Calculated properties

compound & symmetry & system & theory & result & experiment \\
\hline
AlTeI & P2$_1$/c & - & HSE06 & calculated band gap 3.21 eV & - \\
(21$\bar{3}$0)-oriented CoSn surface & P6$_3$/mmc & - & r²SCAN & workfunction 4.61 eV & - \\
Y4Ag3In & R-3m & - & r²SCAN & r²SCAN adsorption energy of OH -2.70 eV & - \\
Cs2GeSe3 & C2/m & - & r²SCAN & bulk modulus K 13 GPa & - \\
NiAu$_3$ & P4/mmm & - & r²SCAN & maximum magnetic moment on an individual atom 0.60 Bohr magnetons; net magnetization 0.00 T; abs(P(E$_F$)) 0.00 %; energy advantage of parallel spin alignment over the best alternative arrangement -21 meV per magnetic atom & - \\
Sr$_2$CuO$_2$Cl & R$\bar{3}$m & - & a learned potential, harmonic, on a structure that the potential relaxed and DFT didn't & lowest Γ-point optical phonon frequency from a machine-learned potential (negative if imaginary) 60 cm-1; ω$_{max}$(Γ) (MLIP, no LO-TO splitting) 645 cm-1; lowest phonon frequency at cell-doubling wavevectors from a machine-learning potential (negative if imaginary) 34 cm-1; frequency of the most unstable phonon mode with a machine-learned interatomic potential (negative, or 0 if all modes are stable) 0 cm-1; upper limit of the phonon spectrum predicted by an ML potential 695 cm-1; first moment of the normalised phonon DOS from a machine-learned potential 234 cm-1 & - \\
C$_4$P$_2$F$_{12}$ & P2$_1$/c & - & r²SCAN+rVV10 & STH binding energy 0.491 eV; separation between the STH level and the top of the valence band 1.19 eV & - \\
MgSeO4 & Cmcm & (001) surface & r²SCAN+U+rVV10 & surface energy 0.93 J/m² & - \\
SrCeO3 & Pnma & - & HSE06 & calculated band gap 4.22 eV & - \\
Y$_3$AlSe$_6$ & Cmc2$_1$ & - & r²SCAN+rVV10 & cell volume per atom 25.8 Å³ per atom & - \\
A15 Ti$_3$Ir & - & - & r²SCAN & density 8.90 g/cm^3; E$_{hull}$ (compound itself excluded from the hull) -29 meV atom⁻¹; cohesive energy per atom 5.91 eV atom⁻¹; DOS at E$_F$ 0.94 per eV per atom & - \\
Au & Fm-3m & - & r²SCAN & cell volume per atom 17.6 Å³ per atom & volume = 16.96 Å³/atom (diffraction) \\